Simulation summary

Crystal; Space group; Functional; Transverse acoustic velocity v_T in polycrystalline form [km s⁻¹]; Debye temperature from elastic constants [K]; measured
LaY2InN; P4/mmm; r2SCAN; 3.058; 349.3; -
MoP; Pnma; PBEsol; 4.102; 561.0; MoP (hexagonal WC-type, P-6m2): Debye temperature = 573 K (single crystal, calorimetric, specific heat)
Ag2Al2SeS3; C2; r2SCAN; 2.150; 257.7; -
YGa₃O₆; R3; PBEsol; 3.390; 513.6; -
CrB-type HfAl; Cmcm; PBEsol; 2.893; 361.2; -
CdZn₃Te₃S; Amm2; PET-MAD-S 1.6 (machine-learned potential); 1.949; 214.7; -
Ba₂NbSnO₆; Fm-3m; PBEsol; 3.134; 424.9; -
Sr₂LaSbO₆; C2/m; PBEsol; 2.655; 360.3; -